{"compound": "CuGaInPSe2", "space_group": "#44", "method": "r2SCAN+rVV10", "average volume per atom [Å^3/atom]": 22.8}
{"compound": "CdCu2S4Si", "space_group": "#7", "method": "HSE06", "average volume per atom [Å^3/atom]": 19.6, "lab value": "CdCu2S4Si (Pmn21): volume 19.24 Å³/atom (diffraction)"}
{"compound": "La2InH", "space_group": "P4/nmm", "method": "LDA", "average volume per atom [Å^3/atom]": 24.3}
{"compound": "cobalt metavanadate", "space_group": "#60", "method": "r2SCAN+U", "average volume per atom [Å^3/atom]": 10.0, "lab value": "CoV2O6 (C2): volume 11.12 Å³/atom (diffraction)"}
{"compound": "potassium osmate", "space_group": "#55", "method": "r2SCAN+rVV10", "average volume per atom [Å^3/atom]": 14.8}
{"compound": "K2NiF6", "space_group": "P63mc", "method": "r²SCAN", "average volume per atom [Å^3/atom]": 14.0}
{"compound": "N5PSi2Zn", "space_group": "#8", "method": "r²SCAN", "average volume per atom [Å^3/atom]": 10.7}
{"compound": "bismuth scandate", "space_group": "#148", "method": "r²SCAN", "average volume per atom [Å^3/atom]": 13.8, "lab value": "BiScO3 (C2): volume 13.73 Å³/atom (diffraction)"}
{"compound": "CaCo2H12Mg3", "space_group": "#115", "method": "r²SCAN", "average volume per atom [Å^3/atom]": 7.6}
{"compound": "wolframite-type ScTaO4", "space_group": "P2/c", "system": "no spin", "method": "r2SCAN+U", "average volume per atom [Å^3/atom]": 11.6}
{"compound": "CuBe2BS4", "space_group": "I-42m", "method": "r2SCAN+rVV10", "average volume per atom [Å^3/atom]": 14.2}
{"compound": "CsF6Ga2", "space_group": "#227", "method": "r²SCAN", "average volume per atom [Å^3/atom]": 16.2}
{"compound": "Zn3FeB6O13", "space_group": "Cm", "method": "r2SCAN+U", "average volume per atom [Å^3/atom]": 9.1}
{"compound": "CoRh2O4", "space_group": "Fd-3m", "method": "r2SCAN+U", "average volume per atom [Å^3/atom]": 11.1}
{"compound": "AgGa2LiS4", "space_group": "#31", "method": "r²SCAN", "average volume per atom [Å^3/atom]": 20.7}
{"compound": "Ba3FGe2H3Ni2", "space_group": "#44", "method": "r²SCAN", "average volume per atom [Å^3/atom]": 20.2}
{"compound": "As2CaO6", "space_group": "#162", "method": "r²SCAN", "average volume per atom [Å^3/atom]": 11.5}
{"compound": "Ga4Zn3", "space_group": "#148", "method": "r²SCAN", "average volume per atom [Å^3/atom]": 16.1}
{"compound": "NaMgF3", "space_group": "Pnma", "method": "r²SCAN", "average volume per atom [Å^3/atom]": 11.1, "lab value": "volume 11.29 Å³/atom (diffraction)"}
{"compound": "La2O7Sb2", "space_group": "#227", "method": "r²SCAN", "average volume per atom [Å^3/atom]": 14.8}
{"compound": "Cd2PI", "space_group": "I-42d", "method": "r²SCAN", "average volume per atom [Å^3/atom]": 32.2}
{"compound": "Ni4VO4(PO4)F2", "space_group": "P21/c", "method": "r2SCAN+U", "average volume per atom [Å^3/atom]": 11.1}
{"compound": "Cu2NaO3", "space_group": "#59", "method": "r²SCAN", "average volume per atom [Å^3/atom]": 11.9}
{"compound": "gamma-magnesium silver antimonide", "method": "r²SCAN", "average volume per atom [Å^3/atom]": 23.0, "lab value": "MgAgSb (I-4c2): volume 22.27 Å³/atom (diffraction)"}
{"compound": "InTl", "space_group": "#109", "method": "r²SCAN", "average volume per atom [Å^3/atom]": 28.8}
{"compound": "GeNd3S2", "space_group": "#71", "method": "r²SCAN", "average volume per atom [Å^3/atom]": 25.5}
{"compound": "BaCu2O4", "space_group": "#65", "method": "HSE06", "average volume per atom [Å^3/atom]": 15.8}
{"compound": "Ba4Lu4HfO12", "space_group": "P-3", "method": "r²SCAN", "average volume per atom [Å^3/atom]": 15.8}
{"compound": "MgAs2", "space_group": "I4122", "method": "r²SCAN", "average volume per atom [Å^3/atom]": 24.1}
{"compound": "Be5CO5", "space_group": "Cm", "method": "r²SCAN", "average volume per atom [Å^3/atom]": 6.9}
{"compound": "VO2F", "space_group": "P63/m", "method": "r²SCAN", "average volume per atom [Å^3/atom]": 14.4}
{"compound": "lithium niobite", "space_group": "#194", "method": "r2SCAN+rVV10", "average volume per atom [Å^3/atom]": 9.4, "lab value": "volume 9.66 Å³/atom (diffraction)"}